r2SCAN run on CdZn2S3 (cadmium zinc sulfide) (Cmc21) finished: computed electronic band gap = 2.19 eV
PET-OMat-S (machine-learned potential) run on Co-Pt-Ni compound Co2PtNi (I4/mmm) finished: ΔE_f = -0.07 eV atom⁻¹
M06-HF run on In5P3As2 (Imm2) finished: computed electronic band gap = 4.92 eV [measured: In5P3As2 (alloy, F-43m): band gap 0.93 eV (film, 4 K, photoluminescence)]
HSEsol+SOC run on Cu-Al compound CuAl (P4mm) finished: computed electronic band gap = 0.00 eV [measured: CuAl (body-centered orthorhombic): band gap 0 eV (metallic, no gap)]
vdW-DF3-opt2 run on PtSiGe (Pmn21) finished: ΔE_f = -0.39 eV atom⁻¹
LDA run on Sr2Hf3O8 (strontium hafnium oxide) (C2/m) (remark: doubtful: it includes the strain energy of another functional's geometry) finished: ΔE_f = -3.76 eV atom⁻¹
r²SCAN+rVV10 run on LuClI2 (P21/m) (remark: doubtful: it includes the strain energy of another functional's geometry) finished: ΔE_f = -2.02 eV atom⁻¹
PET-OMat-S (machine-learned potential) run on Nb-W-Al compound NbWAl (Imma) finished: bulk modulus K = 187 GPa
PBEsol+SOC run on FeAuF6 (iron gold fluoride) (R-3), +1.6% biaxial strain in the (10-10) plane finished: net magnetization = 0.38 Bohr magnetons per atom
LDA run on Ge4SSe7 (P3m1) finished: DOS within ~0.4 eV of E_F = 0.437 states/eV per atom
PET-OMat-S+D3(BJ) (machine-learned potential) run on InAlP2 (P3m1), at 1 GPa (remark: without LO-TO splitting) finished: top zone-centre optical mode = 426 cm⁻¹
rMS-RPBEl run on Mo-Pt-Zn compound MoPt2Zn (P4/mmm), on the lattice of MoRh2Zn finished: DOS within ~0.2 eV of E_F = 0.613 states/eV per atom, average electron speed at the Fermi level = 4.194 10⁵ m/s
r2SCAN run on La4Se3SCl4 (Pm), +2.4% biaxial strain in the (001) plane finished: lowest zone-center optical phonon frequency (negative if imaginary) = 46.67 cm⁻¹, mean electronic dielectric constant ε_∞ = 6.048, long-wavelength index of refraction (isotropic average) = 2.459
HSE06 run on Fe-Pt-Pd compound Fe2PtPd (P4/mmm) finished: polycrystalline shear wave velocity = 2.445 km s⁻¹, Debye characteristic temperature from elastic data = 336.6 K
rVV10 run on Ge4SF6 (R3), at 3 GPa (remark: without LO-TO splitting) finished: top zone-centre optical mode = 423 cm⁻¹
PBEsol run on Al2CO (R-3m), +1.5% biaxial strain in the (10-10) plane finished: strain-induced change in total energy = 5.619 meV per atom, average in-plane normal stress (+ tensile, − compressive) = 6.040 GPa
SOGGA11 run on Sc-Ti-Pt compound Sc2TiPt3 (Immm) finished: volume per atom = 18.0 Å^3/atom
PBEsol+D3(BJ) run on Ag3Te2 (silver telluride) (P-3m1) finished: computed electronic band gap = 0.00 eV
LDA run on Ba-Ag-Au-Bi compound Ba2AgAu4Bi3 (P-4m2) finished: DOS within ~0.2 eV of E_F = 0.321 states/eV per atom
SevenNet-l3i5 (machine-learned potential) run on MgLaIr2Ge2 (magnesium lanthanum iridium germanide) (P-3m1) finished: C44 = 42.38 GPa, Hill-averaged Poisson ratio = 0.329, longitudinal sound velocity v_l (polycrystalline) = 3.912 km s⁻¹, polycrystalline shear wave velocity = 1.976 km s⁻¹, Debye characteristic temperature from elastic data = 248.6 K
r²SCAN50 run on AgPO3 (C2/m), on the lattice of AgAsO3 finished: computed electronic band gap = 5.53 eV
B3PW91 run on BaPdO3 (P63mc), +2.4% uniaxial strain along [11-20] finished: computed electronic band gap = 3.59 eV
PBEsol run on K2ZnPbO4 (potassium zinc lead oxide) (P2/m) finished: average electron effective mass = 0.34 m0
WC run on Ta2Mn3Si (tantalum manganese silicide) (R-3m) finished: ΔE_f = -0.47 eV atom⁻¹
PBEsol run on Pb2Sb2O4BrCl (Amm2), +1.6% uniaxial strain along [001], other dimensions held finished: computed lowest direct bandgap = 1.891 eV
HSE06 run on Li2Sr2PBi (P-6m2) finished: volume per atom = 25.7 Å^3/atom
BLYP+D3(BJ)-ATM run on ZnLi2SiTe4 (I-42m) (remark: doubtful) finished: total (electronic + ionic) dielectric constant = 9.6
r2SCAN run on Mg2S3O (P21) finished: total (electronic + ionic) dielectric constant = 11.8
r2SCAN run on Zr-Ti-Ni compound Zr2TiNi (P4/mmm) finished: DOS within ~0.2 eV of E_F = 1.012 states/eV per atom, average electron speed at the Fermi level = 2.822 10⁵ m/s, Drude plasma energy ħω_p averaged over directions = 3.948 eV, unscreened plasma energy in the basal plane = 4.110 eV, unscreened plasma frequency along c = 3.600 eV, direction-averaged ρλ = 11.15 10⁻¹⁶ Ω m²
PBEsol run on HfMoN2 (hafnium molybdenum nitride) (Pmmn) finished: ΔE_f = -1.11 eV atom⁻¹
LDA run on W-Pt-Cu compound WPt2Cu (P4/mmm), +1.5% biaxial strain in the (100) plane finished: lowest zone-center optical phonon frequency (negative if imaginary) = 95.36 cm⁻¹
PET-OMat-S (machine-learned potential) run on SrPtGe3 (strontium platinum germanide) (I4mm) finished: volume per atom = 21.1 Å^3/atom